First-principles data

* Li3InSc8Ni4 (I4/mmm): GGA-PBEsol volume 18.4 Å³ per atom
* boron carbide (B13C2): GGA-PBEsol volume 7.4 Å³ per atom
* Co8Al (I4/mmm): PET-OMat-S (machine-learned potential) volume 11.1 Å³ per atom
* chrysene (C18H12): HSE06+D3 volume 9.5 Å³ per atom [expt.: volume = 9.49 Å³/atom (125 K, diffraction)]
* CrB-type scandium monosilicide, under biaxial strain of +2% in the (100) plane: mBEEF volume 18.5 Å³ per atom
* Ge3Si3N8 (R3), uniaxial [0001] strain of -1.5%: r²SCAN volume 10.3 Å³ per atom
* Ba2SnBi5 (I4mm): r²SCAN volume 34.9 Å³ per atom
* BaCa2Cu2Si2 (R-3m): MACE-MPA-0 (machine-learned potential) volume 26.8 Å³ per atom
* Pb4SnSe5 (R-3m): GGA-PBEsol volume 28.0 Å³ per atom
* Cd4SnSiO8 (P2/m), under 4.5 GPa: MACE-MPA-0 (machine-learned potential) volume 11.9 Å³ per atom
* famatinite Cu3SbS4, uniaxial [001] strain of -0.5%: PET-OMAD-S (machine-learned potential) volume 18.9 Å³ per atom [expt.: unstrained Cu3SbS4 (I-42m): volume = 19.49 Å³/atom (diffraction)]
* Sr3Zr2Se7 (I4/mmm): GAM volume 30.4 Å³ per atom
* Pt5InAl4 (P4/mmm): GGA-PBEsol volume 15.0 Å³ per atom
* CuNi2AuIn2 (Cmmm): GGA-PBEsol volume 16.7 Å³ per atom
* C10Br8 (P21/c): HSE06+D3 volume 22.9 Å³ per atom [expt.: C10Br8 (Pbcn): volume = 20.44 Å³/atom (100 K, diffraction)]
* HfPtSe4 (P1), ordered Cm structure with 33% unlike-atom pairs: MACE-MPA-0+D3(BJ) (machine-learned potential) volume 22.8 Å³ per atom
* CoNiGeSi3 (R3m): r²SCAN volume 13.2 Å³ per atom
* Sn3As2Se6 (P-31m): r²SCAN volume 27.0 Å³ per atom
* AuRh7 (Fm-3m), uniaxial [110] strain of -2.4%: r2SCAN+rVV10 volume 13.9 Å³ per atom
* Co2ZrSi2 (I4/mmm), uniaxial [100] strain of -2%: r²SCAN volume 13.2 Å³ per atom
* Zr3Si3N8 (R3): GGA-PBEsol volume 11.7 Å³ per atom
* K3MnCl5 (I4/mcm): r²SCAN volume 28.2 Å³ per atom
* HfTi2Cr2N5 (R3m): GGA-PBEsol volume 9.4 Å³ per atom
* Fe2NiSi (P4/mmm): GGA-PBEsol volume 10.8 Å³ per atom
* Cu6Sn (R-3m): GFN1-xTB (tight binding) volume 14.1 Å³ per atom
* Ba2Pt6Si (C2/m): PET-OMat-S (machine-learned potential) volume 20.3 Å³ per atom
* C5H12Cl2N4OZn (P-1): r2SCAN+D3(BJ) volume 10.3 Å³ per atom [expt.: volume = 11.14 Å³/atom (100 K, diffraction)]
* thoreaulite (Ta2SnO6), under 5 GPa: GGA-PBEsol volume 12.3 Å³ per atom [expt.: Ta2SnO6 (Cc) at ambient pressure: volume = 12.85 Å³/atom (diffraction)]
* Ti3MnPd4 (P4/mmm), under biaxial strain of -0.8% in the (001) plane: GGA-PBEsol volume 14.3 Å³ per atom
* Bi2Te3 (bismuth telluride) (P-3m1), under biaxial strain of +2% in the (0001) plane: rev-vdW-DF2 volume 36.5 Å³ per atom [expt.: unstrained Bi2Te3 (R-3m): volume = 33.95 Å³/atom (diffraction)]
* Ta4CoP (P4/mcc): r²SCAN volume 15.5 Å³ per atom
* Ni3AgSn2Sb (Cm): MACE-MPA-0 (machine-learned potential) volume 17.8 Å³ per atom